Computed values

With DFT-PBE, we obtain for Cd3SeTe2 [P6_3mc, no. 186] an atomic volume of 34.2 Å^3/atom.
With rev-vdW-DF2, we obtain for GaP [P63/mmc] (at 1.5 GPa) an electronic density of states near the Fermi level (within about 0.2 eV) of 0.126 states/eV per atom, a G_Hill of 15.22 GPa, a Young's modulus E in the Hill approximation of 41.32 GPa, a C11 of 176.9 GPa, a C12 of 123.2 GPa and a C13 of 7.47 GPa. As measured, GaP (F-43m) at ambient pressure has a shear modulus of 55.3 GPa (isotropic average of measured elastic constants). As measured, GaP (zincblende, F-43m) at ambient pressure has a Young's modulus of 142.9 GPa (isotropic polycrystal average).
Calculations on rock-salt SnSe [Fm-3m] with DFT (LDA) yield a highest zone-center phonon frequency of the computed cell of 94.78 1/cm.
With DFT-PBEsol, we obtain for Ca2ScNbO6 [P4/mmm] a ΔEf of -3.06 eV per atom.